monoclinic Cd7HgS7Se in Cm, point defect Cd_i^{×}, 32-atom cell by DFT-r2SCAN => maximum host-atom displacement 2.684 Å
SbSeO, Pb substituting for Sb in a sheet, 1 in 10 by DFT-r2SCAN => calculated widest band gap in the vicinity of the Fermi level 1.331 eV, calculated gap between the highest occupied and lowest unoccupied levels 0.000 eV
BaMnP2S8 in P-3, (10-10) surface, 10.0 Å film by r2SCAN+rVV10 => γ_surf 0.59 J m⁻²
rhombohedral LuOF in R-3m by MS0 => calculated bandgap energy 5.63 eV
MgCd2Se3 in P-3m1, (10-10) surface, 6.8 Å film by DFT-HSE06 => valence band maximum below the vacuum level 5.10 eV
cubic ZnO2 by DD-RSH-CAM => calculated widest band gap in the vicinity of the Fermi level 6.683 eV, calculated gap between the highest occupied and lowest unoccupied levels 6.683 eV; vs lab value: ZnO2 (Pa-3): band gap = 4.5 eV (nanostructure, optical measurement)
monoclinic MgHgZnCdS4 in Pm by PBE0 (remark: doubtful: it includes the strain energy of another functional's geometry) => energy of mixing ΔE_mix (reference states: MgHgZn2S4 and MgHgCd2S4, both in space group R3m) -1.052 meV per atom
(101) tetragonal Mg2Y3Sc surface in P4/mmm, 7.0 Å film by DFT-PBEsol (remark: doubtful: the cells may differ in a second way, such as a distortion that only some of them made, so their differences needn't come from the stated change) => γ_surf 1.06 J m⁻²
In4SnTe5 in I4/mmm, (100) surface, 8.8 Å film by DFT-HSE06 (remark: doubtful: it includes the strain energy of another functional's geometry) => γ_surf 0.20 J m⁻²
CoCu2In3 in C2/m by DFT-PBEsol => volume per atom 15.6 Å³ per atom
tetragonal Ba3Pd4Au4 in I-42m, point defect V_Pd^{×}, 33-atom cell, from the pure elements by DFT-r2SCAN (remark: doubtful: it includes the strain energy of another functional's geometry) => defect formation energy 0.86 eV
CaLaAgTe3 in P21/m, (010) surface, 10.8 Å film by DFT-HSE06 => calculated bandgap energy 1.33 eV